First-principles data

telluropalladinite (Pd<sub>9</sub>Te<sub>4</sub>) by DFT (r2SCAN) → B<sub>0</sub> 108 GPa
Nb<sub>4</sub>SnC<sub>2</sub>Sb (P-6m2) by DFT (r2SCAN) → B<sub>0</sub> 172 GPa
FeTiRuO<sub>6</sub> (P-31c) by r2SCAN+U → B<sub>0</sub> 195 GPa
Cu<sub>4</sub>ZnAl (C2/m) by DFT (r2SCAN) → B<sub>0</sub> 145 GPa
LaMg4Ag2 (Cmmm) by DFT (r2SCAN) → B<sub>0</sub> 50 GPa
TiTe3 (P21/m) by r2SCAN+rVV10 → B<sub>0</sub> 35 GPa
orthorhombic caesium chlorochromate (Pnma) by DFT (r2SCAN) → B<sub>0</sub> 14 GPa
ZrRuIrAl (F-43m) by DFT (r2SCAN) → B<sub>0</sub> 221 GPa
cadmium(II) sulfide (CdS) (R3m) by r2SCAN+rVV10 → B<sub>0</sub> 63 GPa [experiment: CdS (P63mc): bulk modulus = 62 GPa]
Sc<sub>4</sub>Cu<sub>3</sub>Al (P4/mmm) by DFT (r2SCAN) → B<sub>0</sub> 91 GPa
RuCuZn<sub>4</sub> (C2/m) by DFT (r2SCAN) → B<sub>0</sub> 146 GPa
Sr<sub>2</sub>ZnRhO<sub>6</sub> (P2<sub>1</sub>/c) by DFT (r2SCAN) → B<sub>0</sub> 144 GPa